Calculated properties

SevenNet-0 (machine-learned potential) run on LiGaS2 (space group R3m) finished: volume = 20.7 Å3/atom [lab value: LiGaS2 (Pna21): volume = 19.90 Å³/atom (diffraction)]
GGA-PBE run on Mn2V8CGe6 (space group P-31m) finished: enthalpy of formation = -0.35 eV/atom
GGA-PBEsol run on TiNbW2Co8 (space group P3m1) finished: near-Fermi-level density of states (DOS, window half-width ≈ 0.4 eV) = 1.473 states/eV per atom, spin polarization near E_F = -2.83 %, maximum spin magnetic moment on a single atom = 0.397 Bohr magnetons
GGA-PBE run on Ba2OTe (space group P3m1), at 3 GPa finished: change in cell volume = -10.30 %
GGA-PBE run on rock salt gallium mononitride (space group Fm-3m) finished: mass density = 7.149 g/cc, average nearest-neighbor distance = 2.134 Å, cell parameter a = 4.269 Å, minimum Ga–neighbor distance d_min = 2.134 Å [lab value: GaN (zincblende, wurtzite): density = 6.1 g/cm³ (300 K)]
GGA-PBE run on ordered Zr0.75Ti0.25N (space group P4/mmm), under biaxial strain of -0.75% in the (001) plane finished: strain along the (001) plane normal = 0.362 %
GGA-PBEsol run on CuV2O6 (copper(II) metavanadate) (space group P-1), under biaxial strain of -1.5% in the (010) plane finished: cell parameter a = 3.533 Å, b = 4.863 Å, c lattice constant = 6.596 Å, mass density = 4.156 g/cc, average nearest-neighbor distance = 1.732 Å, d_min(V–first shell) = 1.662 Å [lab value: CuV2O6 (triclinic, P-1): a = 9.168, b = 3.543, c = 6.478 Å (crystal structure determination, on the paper's own axes)]
GGA-PBE run on Sn2CO6 (space group C222), at 12 GPa finished: d_max from C to its first coordination shell = 1.375 Å, change in cell volume = -20.67 %
r²SCAN run on Na2F3 (space group R-3c) finished: volume = 13.4 Å3/atom
PBE+U run on EuNi8Ge3 (space group C2/c) finished: maximum spin magnetic moment on a single atom = 6.660 Bohr magnetons
PBEsol+D4 run on rock-salt CaO (space group Fm-3m), +2% biaxial strain in the (001) plane finished: lowest optical phonon frequency at Γ (imaginary shown as negative) = 230.7 cm^-1, average high-frequency dielectric constant = 3.847 [lab value: unstrained CaO (rock-salt, Fm-3m): electronic permittivity = 3.3]
DFT-LDA run on Fe2CoNi (space group P4/mmm), +0.5% uniaxial deformation along [001] finished: average strain perpendicular to the loading direction = -0.214 %
PBE+D3(BJ) run on CdCl2 (space group R-3m) finished: shear modulus (VRH average) = 10.30 GPa, polycrystalline Young's modulus (Hill) = 26.71 GPa, elastic tensor component C11 = 54.57 GPa, elastic tensor component C12 = 21.44 GPa, elastic tensor component C13 = 11.41 GPa
r²SCAN run on Ag2V3S6Te (space group P-62m) finished: cell parameter a = 5.532 Å, c lattice constant = 8.037 Å, mass density = 5.368 g/cc, average nearest-neighbor distance = 2.399 Å, d_min(Te–first shell) = 2.634 Å, d_max from Te to its first coordination shell = 2.634 Å [lab value: a = 5.535, c = 8.025 Å (293 K, X-ray diffraction)]
GGA-PBEsol run on BaPbTi2O6 (space group P4/mmm), -1.5% biaxial strain in the (001) plane finished: strain along the (001) plane normal = 1.183 %
PW91 run on ordered ZnSn0.5Si0.25Ge0.25N2 (space group P1), under biaxial strain of -1% in the (001) plane finished: m_h* (harmonic average over directions) = 0.470 mₑ
GGA-PBE run on CdHg5S6 (space group Pm), under biaxial strain of -2.25% in the (001) plane finished: volume = 26.1 Å3/atom
GGA-PBEsol run on CoNiSi4 (space group R-3m), under biaxial strain of -1% in the (0001) plane finished: near-Fermi-level density of states (DOS, window half-width ≈ 0.2 eV) = 0.176 states/eV per atom, energy difference ΔE with respect to the unstrained lattice = 3.150 meV/atom, average in-plane stress (tensile positive) = -4.002 GPa
TPSS run on ordered MgHf0.5Ti0.5O3 (space group Fm-3m) finished: volume = 12.3 Å3/atom
BLYP run on WSnS4, two-dimensional structure finished: work function φ = 5.37 eV
HSE06@PBE run on KSrZrNbO6 (space group P4/nmm) finished: calculated band gap = 2.99 eV
GGA-PBE run on W2MoSi6 (space group C2/m), under biaxial strain of -1.5% in the (001) plane finished: d_max from Mo to its first coordination shell = 2.614 Å, strain along the (001) plane normal = 0.737 %
r²SCAN run on Hf3Ir (space group P6_3/mmc), at 5 GPa finished: near-Fermi-level density of states (DOS, window half-width ≈ 0.2 eV) = 0.975 states/eV per atom
GGA-PBE run on Sc6InSnC2 (space group Fm-3m), -1% uniaxial deformation along [110] finished: near-Fermi-level density of states (DOS, window half-width ≈ 0.2 eV) = 0.355 states/eV per atom, energy difference ΔE with respect to the unstrained lattice = 1.217 meV/atom, applied uniaxial stress (σ > 0 for tension) = -1.983 GPa